Simulation summary

With LDA, we obtain for ZrSi5N8 in I-4, #82 (at the lattice parameters of GeSi5N8) a mean distance to the nearest neighbour of 1.715 Å and a mean distance from the Zr site to its 4 nearest neighbours of 1.950 Å.

Calculations on Ga3ScO6 in R3, #146 (at the lattice parameters of Ga3AlO6) with GGA-PBEsol yield a calculated smallest direct gap of 4.243 eV.

With HSE06@PBE, we obtain for ordered PbS0.5Se0.5 in P4/nmm, #129 a calculated smallest direct gap of 0.668 eV. Experimentally, PbS0.5Se0.5 (alloy, Fm-3m) has a band gap of 0.33 eV (300 K).

With SevenNet-l3i5 (machine-learned potential), we obtain for Sc2In3AlN6 in P2/m, #10 a volume of 11.8 Å³/atom.

With PET-OMAD-S+D3(BJ) (machine-learned potential), we obtain for OsGe in P213, #198 (ε_biax = -0.8% in the (111) plane) an energy relative to the unstrained cell of 2.236 meV/atom and a mean in-plane stress, positive in tension of -3.139 GPa.

Calculations on SnSi2O6 in C2/c, #15 with r²SCAN yield a calculated band gap of 4.10 eV.

Calculations on 3R-WS2 in R3m (at 1.5 GPa) with LDA (remark: without LO-TO splitting) yield a top optical phonon of 439 cm-1. As measured, WS2 (P63/mmc) at ambient pressure has a highest zone-centre phonon of 438.3 cm⁻¹ (powder, 300 K, infrared reflectance).

With r²SCAN, we obtain for LiAg3Pd2H4 in Amm2, #38 (uniaxial strain ε = +2% along [100]) a lattice constant a of 4.660 Å, a lattice constant b of 4.556 Å, a lattice constant c of 10.65 Å, a density of 8.043 g/cm³, a mean distance to the nearest neighbour of 1.808 Å and a shortest distance from Pd to its first shell of neighbours of 1.676 Å.

Calculations on ε-cobalt monosilicide (ε_biax = -4.5% in the (001) plane) with LDA (remark: without LO-TO splitting) yield a top optical phonon of 519 cm-1. When unstrained CoSi (P213) is measured, the highest zone-centre phonon is 420 cm⁻¹ (single crystal, infrared reflectivity).

Calculations on WMoBi2Br2 in P-6m2 with rev-vdW-DF2 yield a volume of 23.8 Å³/atom.

With r²SCAN, we obtain for Al2B3P5 in R3m, #160 a density of 2.675 g/cm³, a mean distance to the nearest neighbour of 2.061 Å, a lattice constant a of 3.453 Å, a lattice constant c of 43.53 Å and a mean distance from the P site to its first shell of neighbours of 2.124 Å.

Calculations on LiZnNbO4 in P4122 with GLLB-SC yield a mean electron mass of 0.89 m_e.